Calculated properties

Calculations on RuPoBr6 (P-1, no. 2) with r²SCAN+rVV10 yield a volume per atom of 32 A^3/atom.

Calculations on Co2TaO6 (P-31m, no. 162) with r²SCAN yield a volume per atom of 9 A^3/atom.

Calculations on Cu2Ge2O5 (Cc, no. 9) with r²SCAN yield a volume per atom of 16 A^3/atom.

Calculations on Y2CoNi (I41md) with r²SCAN yield a volume per atom of 21 A^3/atom.

With r²SCAN, we obtain for WReC2 (P-6m2) a volume per atom of 10 A^3/atom.

Calculations on VO (P63/mmc) with r²SCAN yield a volume per atom of 10 A^3/atom. Experiment gives VO (Fm-3m) a volume of 8.74 Å³/atom (diffraction).

Calculations on AcNiO3 (Pm-3m) (no spin) with r²SCAN yield a volume per atom of 12 A^3/atom.

With r²SCAN, we obtain for AlIrO3 (Pc, no. 7) a volume per atom of 10 A^3/atom.